compound  symmetry  case  functional  remark  result  experimental value
cubic zinc telluride  -  -  PBE  -  mean atomic volume 29 Å³/atom  volume 28.22 Å³/atom (diffraction)
antimony  -  slab cut parallel to the (0001) plane, about 15 Å thick  LDA  doubtful  density of states within about 0.2 eV of the Fermi energy 0.127 states/eV per atom  -
Mo2W  P-3m1  Ta dopant on a W site, 1 in 9  PBEsol  -  lattice constant a 4.438 Å; cell length c 2.727 Å; average bond length at the dopant site (8 nearest neighbors) 2.738 Å; relative change in volume per atom 0.412 %  -
ScInN2  P4/mmm  (110) surface, 6.8 Å film  PBE  -  work function Φ 3.8 eV  -
ordered AlSe0.875S0.125  P3m1  As dopant on a Se site (site 4 of 7), 1 in 28  PBE+D3  doubtful: it includes the strain energy of another functional's geometry  energy of substitution 1.9 eV  -
GeNi2SiSr2  Pmm2  neutral vacancy on the Si sublattice, 24-atom cell  PBEsol  -  average nearest-neighbor outward relaxation at the defect site 0.267 Å; largest displacement of a host atom 0.298 Å  -
silicon-II(110) surface  -  10.2 Å film  LDA  doubtful: the k-mesh, or the interpolation on it, may be too coarse  density of states within about 0.2 eV of the Fermi energy 0.410 states/eV per atom  -
indium monoselenide  R3m  two-dimensional crystal, 1 layer  LDA  -  ΔHf -0.5 eV atom⁻¹  -
CdHgSSe(11-20) surface  R3m  6.4 Å film  revPBE+D3(BJ)  -  electron affinity (EA) 4.3 eV  -
Ba2S3  I41md  -  rSCAN  -  calculated band gap Eg 1.9 eV  -
rock-salt BaS  Fm-3m  P substituting for S, 1 in 16  PBEsol  doubtful  energy of substitution 3.4 eV  -
Sn4Si4C5Ge3  Pm  neutral Si vacancy (site 2 of 4), 32-atom cell, from the pure elements  r²SCAN  -  formation enthalpy 1.0 eV  -
FeSi2  Fm-3m  -  PBE  -  mean atomic volume 13 Å³/atom  FeSi2 (P4/mmm): volume 12.88 Å³/atom (diffraction)
ordered Sn0.5Si0.5  I-4m2  -  PBEsol  -  ΔHf 0.1 eV atom⁻¹  -
Al2GaInSb4  P1  Pb dopant on an In site, 1 in 4  PBEsol  -  lattice constant a 4.413 Å; b lattice parameter 7.680 Å; cell length c 7.683 Å; average bond length at the dopant site (4 nearest neighbors) 2.929 Å; relative change in volume per atom 1.224 %  -
Ca2ZnN2  I4/mmm  neutral Ca interstitial, 25-atom cell, from the pure elements  PET-OMat-S (machine-learned potential)  -  formation enthalpy 2.8 eV  -
magnesium sulfide  P3m1  neutral vacancy on the Mg sublattice (site 3 of 8), 64-atom cell, Mg-rich  r²SCAN  -  formation enthalpy 6.4 eV  -
hafnium oxysulfide  P213  As dopant on a S site, 1 in 8  MACE-MPA-0 (machine-learned potential)  -  energy of substitution 2.8 eV  -
NbSi4W  C2/m  Ga dopant on a Si site (next to 2 Nb, 5 Si and 3 W), 8.33% Ga  PBE  -  density of states within about 0.4 eV of the Fermi energy 0.295 states/eV per atom  -
indium monotelluride  C2/m  -  PBEsol  -  mean atomic volume 30 Å³/atom  InTe (Fm-3m): volume 29.22 Å³/atom (diffraction)
MoSi6Ti2  C222  -  MACE-MPA-0 (machine-learned potential)  -  mean atomic volume 14 Å³/atom  -
barium orthostannate  I4/mmm  Ga dopant on a Sn site, 1 in 5  PET-OMat-S (machine-learned potential)  -  energy of substitution 1.2 eV  -
NbO4Ti(100) surface  I-4m2  5.9 Å film  PBEsol  -  E_surf 0.8 J/m^2  -
ε-dititanium nitride(001) surface  P42/mnm  4.6 Å film  RPBE  -  E_surf 2.5 J/m^2  -